DFT results

A neutral Sn monovacancy (site 3 of 5) in Sn<sub>5</sub>Ge<sub>5</sub>Si<sub>6</sub> [P1] (32-atom cell, from the pure elements) was studied in r2SCAN+rVV10 (remark: doubtful: it includes the strain energy of another functional's geometry), where its formation energy equals 1.79 eV. tavorite FeSO<sub>4</sub>F [C2/c] was studied in MGGAC (remark: not the ground state), where its largest spin moment on one atom equals 4.319 μB. Experiment gives it an ordered moment of 4.32 μB (for Fe, 2 K, neutron powder diffraction). Ru substituting for Fe in Zr3Fe [Cmcm] (1 in 6) was studied in hybrid DFT (HSE06), where its substitution energy equals -2.15 eV. the La<sub>4</sub>Ir<sub>2</sub>Rh (110) surface [C2/m] (12.2 Å film) was studied in v2-sregTM, where its work function equals 2.70 eV. Within hybrid DFT (HSE06), the (110) surface of HgSb2 [I41/amd] (6.2 Å film) is found to have a computed band gap of 0.00 eV. Within DFT (LDA), Br substituting for S (site 6 of 10) in ZrTi2Sn2S10 [P3m1] (1 in 30) (remark: doubtful) is found to have a net spin moment of the cell of 0.000 μB and a largest spin moment on one atom of 0.000 μB. Within PBEsol+D3, K<sub>4</sub>LiCuAsSb [Cm] (remark: doubtful) is found to have a hole mass (harmonic mean over directions) of 2.808 m_e. A vanadium dopant on a U site in K<sub>4</sub>BaU<sub>3</sub>O<sub>12</sub> [Im-3m] (1 in 6) was studied in DFT (r2SCAN), where its computed widest gap near the Fermi level equals 1.732 eV and its computed gap between filled and empty levels equals 0.000 eV. Within DFT (r2SCAN), a (100) thin film of SrCuZnGe<sub>2</sub> (about 9 Å thick (on the ordered crystal's own axes), with Cd for the outermost Zn) is found to have a work function of 3.81 eV. A N dopant on an O site (site 4 of 4) in SrGa<sub>2</sub>B<sub>2</sub>O<sub>7</sub> [Cmcm] (7.14% N) was studied in mTASK, where its net spin moment of the cell equals 1 μB and its largest spin moment on one atom equals 0.615 μB. the Ni<sub>5</sub>O<sub>8</sub> (100) surface [C2/m] (13.5 Å film) was studied in hybrid DFT (HSE06) (remark: not the ground state), where its ionization energy equals 6.40 eV. Within hybrid DFT (HSE06), BaHfS<sub>3</sub> [R-3c] is found to have a volume of 24.6 Å³ per atom. YSiTe<sub>3</sub> [P-31m] was studied in HSE06+D3, where its lattice constant a equals 7.233 Å, its lattice constant c equals 7.432 Å, its density equals 4.929 g/cm³, its mean distance to the nearest neighbour equals 2.587 Å and its mean spacing of the layers equals 7.432 Å. P substituting for O in Sr3SiO [Pnma] (1 in 8) was studied in DFT (r2SCAN), where its lattice constant a equals 7.265 Å, its lattice constant b equals 10.24 Å, its lattice constant c equals 7.217 Å, its mean distance from the doped site to its 6 nearest neighbours equals 2.804 Å and its change in volume per atom equals 4.573 %. the AgZn<sub>2</sub>GaS<sub>4</sub> (100) surface [I-42m] (13.7 Å film) was studied in PET-MAD-S 1.6 (machine-learned potential), where its surface energy equals 0.77 J/m². YFeRuAsP [C2] was studied in DFT (PBEsol), where its volume equals 15.3 Å³ per atom. A neutral Hf-on-Zn antisite in HfWZn4 [F-43m] (24-atom cell, from the pure elements) was studied in DFT (LDA) (remark: doubtful: it includes the strain energy of another functional's geometry), where its formation energy equals 0.66 eV. A Br dopant on an O site (site 3 of 4) in CaAl<sub>2</sub>O<sub>4</sub> [P2<sub>1</sub>/m] (1 in 16) was studied in DFT (PBEsol), where its net spin moment of the cell equals 1 μB and its largest spin moment on one atom equals 0.123 μB. Within HISS, VOF [P4<sub>1</sub>2<sub>1</sub>2] is found to have a computed band gap of 3.92 eV. GdF3 [Pnma] was studied in DFT (r2SCAN), where its volume equals 12.6 Å³ per atom. Within DFT (r2SCAN), Ge4Sn2STe5 [Cm] (remark: doubtful) is found to have an electron effective mass of 0.23 electron masses. The (11-20) surface of CdHgS2 [P3m1] (4.1 Å film) was studied in HSE12s (remark: doubtful: it includes the strain energy of another functional's geometry), where its surface energy equals 0.24 J/m². the Co<sub>3</sub>Ni (111) surface [Pm-3m] (8.0 Å film) was studied in DFT (LDA) (remark: doubtful), where its spin polarisation near the Fermi level equals -72.04 %. The (100) surface of YFeGe [I4/mmm] (4.0 Å film) was studied in DFT (r2SCAN) (remark: doubtful: it includes the strain energy of another functional's geometry), where its surface energy equals 1.44 J/m².